Computed values

| crystal | space group | system | theory | remark | result | measured |
|---|---|---|---|---|---|---|
| CdTiBr6 | - | atomically thin sheet | PBEsol | - | electron affinity χ 5.54 eV | - |
| trigonal ordered In0.5Ga0.5Sb | P3m1, #156 | - | PBEsol | - | cell volume per atom 31.6 Å³/atom | - |
| monoclinic ordered HfSn0.5Si0.5O4 | Pm, #6 | - | MACE-MPA-0+D3(BJ) (machine-learned potential) | - | cell volume per atom 11.3 Å³/atom | - |
| tetragonal HfSnSi2O8 | I-4m2, #119 | substitutional B impurity at the Si site (BSi) (site 1 of 2), dopant: B, 12.5% | PBE | - | calculated largest Eg near the Fermi energy 2.321 eV; calculated electronic gap between occupied and empty levels 0.277 eV | - |
| Ru2GeSi | P21 | - | HSE06 | doubtful: the step to a band edge, which was taken from another method's bands, may not hold here | calculated energy band gap 0.65 eV | RuSi0.5Ge0.5 (alloy, P213): band gap 0.2 eV (electrical transport) |
| In2GaTe4 | P3m1 | sheet, 1 layer | PBE+D3(BJ) | - | calculated energy band gap 0.00 eV | - |
| hexagonal AuCd | P-6m2, #187 | - | PET-MAD-S 1.6 (machine-learned potential) | doubtful: it relaxed to a cell whose proportions differ from the given one's by over 8% | ΔHf -0.12 eV atom⁻¹ | AuCd (Pm-3m): formation enthalpy -37.8 kJ/mol |
| (010)-oriented monoclinic Si2CGe surface | Cm, #8 | 5.2 Å slab | PBE | - | work function 5.04 eV | - |
| trigonal ordered Hf0.75Zr0.25Se2 | P-3m1, #164 | - | PBEsol | doubtful: it includes the strain energy of another functional's geometry | ΔHf -1.34 eV atom⁻¹ | - |
| Cs4TlIn3I8 | P-3m1 | - | PBEsol | doubtful: it includes the strain energy of another functional's geometry | mixing enthalpy with respect to P-3m1 CsTlI2 and P-3m1 CsInI2 0.069 meV/atom | - |
| In3GaSe4 | Cm | sheet, 2 layers | CHGNet 0.3.0+D3(BJ) (machine-learned potential) | - | cleavage energy 0.36 J m-2 | - |
| alpha-cristobalite SiO2 | P41212 | (001) surface, 7.0 Å film | PBEsol | - | surface energy σ 2.06 J m-2 | SiO2 (amorphous): mean surface energy 0.26 J/m² (296 K, total surface energy, anhydrous, heat of solution) |
| (001)-oriented rock salt LiCl surface | Fm-3m, #225 | 12.8 Å slab | HSE06@PBE | - | calculated direct band gap 7.143 eV | bulk LiCl (Fm-3m): optical gap 8.6 eV (lowest absorption peak) |
| (010)-oriented monoclinic Al6As2PSb3 surface | Cm, #8 | 18.7 Å slab | CHGNet 0.3.0 (machine-learned potential) | - | surface energy σ 0.34 J m-2 | - |
| Ag2Cu2Al | I4mm | (110) surface, 4.2 Å film | PET-OMAD-S (machine-learned potential) | - | surface energy σ 1.23 J m-2 | - |
| monoclinic FeCoNi4B6 | Cm, #8 | - | PET-OMat-S (machine-learned potential) | - | B0 267 GPa | - |
| rhombohedral ordered Ge0.75Si0.25 | R3m, #160 | substitutional As impurity at the Ge site (AsGe) (next to 4 Ge), site fraction 1/21 | PBEsol | - | substitutional energy 0.53 eV | - |
| rhombohedral ordered Mg0.5Cd0.25Zn0.25O | R3m, #160 | - | PBE | - | cell volume per atom 10.7 Å³/atom | - |
| rock-salt PbTe | Fm-3m | Al substituting for Pb, 1 in 16 | PBEsol | doubtful: the moment doesn't fit the electron count, so bands are partly filled on this k-mesh | calculated electronic gap between occupied and empty levels 0.000 eV | - |
| (010)-oriented orthorhombic ordered Sc0.8Al0.2N surface | Immm, #71 | 4.4 Å slab | PBEsol | - | surface energy σ 1.21 J m-2 | - |
| (010)-oriented orthorhombic In2GaP3 surface | Imm2, #44 | 6.1 Å slab | WC | doubtful: it includes the strain energy of another functional's geometry | surface energy σ 0.79 J m-2 | - |
| (100)-oriented orthorhombic MnSeO3 surface | Pnma, #62 | 12.0 Å slab | PET-OMat-S (machine-learned potential) | not the ground state | surface energy σ 0.48 J m-2 | - |
| Cd2ZnHgSe4 | Pc | - | PBE | - | mixing enthalpy with respect to Pmn21 CdHgSe2 and Pmn21 CdZnSe2 6.058 meV/atom | - |
| (11-20)-oriented trigonal PbSiGe2 surface | P3m1, #156 | 10.4 Å slab | PBEsol | - | electron affinity χ 4.41 eV | - |
| orthorhombic Rh2CoNiTi2Al2 | Cmmm, #65 | - | PBEsol | - | cell volume per atom 13.1 Å³/atom | - |
| cubic NiIn2 | Fm-3m, #225 | neutral vacant In site (VIn), 24-atom host supercell, Ni-rich regime | optB88-vdW | doubtful: it includes the strain energy of another functional's geometry | defect formation enthalpy ΔHf 1.34 eV | - |
| trigonal ordered Sn0.125Si0.375Ge0.5 | P3m1, #156 | neutral native Sn interstitial (Sn_i), 32-atom supercell, referenced to the pure elements | r²SCAN+rVV10 | - | defect formation enthalpy ΔHf 2.63 eV | - |
| CdZn2STe2 | Cm | - | r²SCAN+D3(BJ)-ATM | - | calculated largest Eg near the Fermi energy 1.189 eV; calculated electronic gap between occupied and empty levels 1.189 eV | - |
| Al3As2Sb | I-4m2 | - | PBEsol | - | hole eff. mass (directional harmonic avg.) 0.207 mₑ | - |
| rhombohedral ordered Sn0.25Si0.25Ge0.5 | R3m, #160 | neutral Ge-on-Sn antisite (GeSn) (site 2 of 2), supercell size: 32 atoms | LDA | - | DOS within ~0.4 eV of EF 0.075 states/eV per atom | - |
| (110)-oriented cubic LiRuGa2 surface | Fm-3m, #225 | 10.7 Å slab | PBE | - | DOS within ~0.2 eV of EF 0.466 states/eV per atom | - |
| monoclinic Ga2Al5As5Sb2 | Cm, #8 | substitutional Sn impurity at the Al site (SnAl) (site 1 of 5), site fraction 1/15 | PBEsol | - | a-axis lattice constant 7.153 Å; lattice parameter b 4.130 Å; c lattice constant 23.62 Å; ⟨d⟩ from the doped site to its 4 NNs 2.726 Å; volume change per atom 1.650 % | - |